Simulation summary

crystal	space group	case	expt.	method	remark	result
Al3CuNiPtZr3	P-6	-	-	MACE-MPA-0 (machine-learned potential)	-	lowest optical phonon at the zone centre (negative if imaginary) 101.4 cm⁻¹
V3Ni	Pm-3n	-	-	rVV10	-	volume 12.9 Å³ per atom
F2NbO	P4/mmm	-	-	DFT (LDA)	-	bulk modulus 155 GPa
Mo3PtB4	Pmmm	+1.5% uniaxial strain along [100], other dimensions held	-	PET-OMat-S (machine-learned potential)	-	energy relative to the unstrained cell 3.050 meV/atom; uniaxial stress, positive in tension 6.150 GPa
CoFeMn2Ni2	P3m1	+1.5% shear strain between [11-20] and [1-100]	-	DFT-r2SCAN	-	density of states within about 0.2 eV of the Fermi level 0.656 states/eV per atom; spin polarisation near the Fermi level -55.64 %; largest spin moment on one atom 3.627 μB; energy relative to the unstrained cell 0.684 meV/atom; shear stress 1.232 GPa
Fe7Pd5Pt2	P4/mmm	on the lattice of Fe7Pt2Ni5	-	DFT-PBEsol	-	magnetic moment 1.51 μB per atom
BaRuPtO6	P-31m	-	-	TM	doubtful: it includes the strain energy of another functional's geometry	formation energy -1.27 eV per atom
HgSe4Te2Zn5	P31m	-	-	DFT-PBEsol	-	calculated smallest direct gap 0.512 eV
wurtzite gallium phosphide	-	+3.38% shear strain between [1-100] and [11-20]	GaP (wurtzite, P63mc): band gap 2.13 eV (nanostructure, 4 K); unstrained GaP (zincblende, F-43m): hole mass 0.5 m_e (300 K)	DFT-HSE06	-	calculated smallest direct gap 2.035 eV; hole mass (harmonic mean over directions) 0.290 m_e; energy relative to the unstrained cell 4.199 meV/atom; shear stress 1.966 GPa
Ni13Ti3	P-6m2	-	-	DFT-PBEsol	-	formation energy -0.35 eV per atom
MoS6V2	P-1	-	-	r2SCAN+rVV10	-	density 3.949 g/cm³; mean distance to the nearest neighbour 2.304 Å; lattice constant a 6.479 Å; lattice constant b 6.998 Å; lattice constant c 7.843 Å; mean distance from the S site to its 3 nearest neighbours 2.384 Å
Mo3W3Si2	R32	+2% biaxial strain in the (0001) plane	-	vdW-DF3-opt2	-	density of states within about 0.2 eV of the Fermi level 0.479 states/eV per atom
La3Cu4Al4	I-43m	-	-	DFT-PBEsol	-	formation energy -0.31 eV per atom
Bi2Ge3Te6	R-3m	+5.4% shear strain between [1-100] and [0001]	-	DFT (LDA)	-	electron effective mass 0.11 electron masses
VCd3	Pm-3m	on the lattice of NbCd3	-	PBEsol+DMFT	-	largest lasting moment of a d shell in the paramagnet 3.851 μB; largest instantaneous moment of a d shell 3.998 μB
C18H10Cl2	P-1	at 2 GPa	-	rev-vdW-DF2	-	calculated band gap 0.99 eV